Computed values

According to B1WC, ZnMg2BN3 in P63/mmc, no. 194 has a computed E_gap of 2.06 eV.

According to LMBJ, Cd4STe3 in R3m, no. 160 (with the lattice vectors of Hg4STe3) has a computed E_gap of 1.43 eV.

According to MVS, VAuF6 in R-3, no. 148 (under uniaxial strain of +1% in the [0001] direction) has a computed E_gap of 1.02 eV.

At the HSE06 level, AlCuRu2 in P4/mmm, no. 123 shows a computed E_gap of 0.00 eV.

According to HSEsol, YPd5Se in P4/mmm has a computed E_gap of 0.00 eV.

At the HSE06 level, Pb3Mg2S4Se in Imm2, no. 44 shows a computed E_gap of 1.36 eV.

At the PBE0@PBE level, Nb2SrBa3O9 in P63/mmc, no. 194 (biaxially strained by +2% in the (0001) plane) shows a computed E_gap of 5.90 eV.

According to HSE06+D3(BJ), Pt3NbS3Se5 in P3m1, no. 156 (under uniaxial strain of +1.5% in the [0001] direction) has a computed E_gap of 0.00 eV.

At the PBEsol+DMFT level, Ru4Rh3Co in Pm (-0.8% biaxial strain in the (001) plane) shows a computed E_gap of 0.00 eV.

At the WC+SOC level, Hg2ZrSb in I-4m2, no. 119 (biaxially strained by -0.8% in the (001) plane) shows a computed E_gap of 0.00 eV.

According to HISS, MnMoAs in F-43m, no. 216 has a computed E_gap of 0.55 eV.

According to HSE06, Sn9Si2C in P3m1 has a computed E_gap of 0.00 eV.

At the HSE06 level, Sn3In3Cu4Sb2 in R3m, no. 160 (with the lattice vectors of Au4In3Sn3Sb2) shows a computed E_gap of 0.00 eV.

According to PBEsol+DMFT, Hf3Co4Al in R-3m (on the lattice of Hf3Ru4Al) has a computed E_gap of 0.00 eV.

According to HSE06@PBE, alpha-ReCsO4 in I41/amd, no. 141 has a computed E_gap of 5.85 eV.

According to HSE06, Sn5STe4 in Imm2 (at 6 GPa) has a computed E_gap of 0.00 eV.

According to PBEsol, NiBa3O4 in R-3c, no. 167 (under uniaxial strain of -1% in the [0001] direction) has a computed E_gap of 0.54 eV.

At the PBEsol level, Bi2CaS4 in I422, no. 97 shows a computed E_gap of 0.26 eV.

According to GAM, C10H2F4O2S in P-1, no. 2 has a computed E_gap of 2.87 eV.

According to r²SCAN, Ag2MgGeSe4 in Fmm2, no. 42 has a computed E_gap of 0.57 eV.

According to SG4, Al5Cu6W in Cmmm, no. 65 has a computed E_gap of 0.00 eV.

According to HISS, Al3Ru4Nb in Cmmm, no. 65 has a computed E_gap of 0.00 eV.

According to HSE06, MgTiZn in P4/nmm (on the lattice of MgHfZn) has a computed E_gap of 0.00 eV.

According to GLLB-SC, ilmenite-type SnZnO3 in R-3, no. 148 has a computed E_gap of 3.44 eV. Experimentally, it has an optical gap of 3.7 eV (at an unstated temperature, by optical absorption).